[HSE06+D3] Swarts reagent (SbF₃) (Ama2): volume = 16.2 Å³ per atom [lab value: volume = 16.76 Å³/atom (diffraction)]
[PET-OMAD, Reuss's bound at 300 K, on a structure that the potential relaxed and DFT didn't] wurtzite gallium mononitride: compression modulus = 172 GPa [lab value: bulk modulus = 188 GPa (hexagonal)]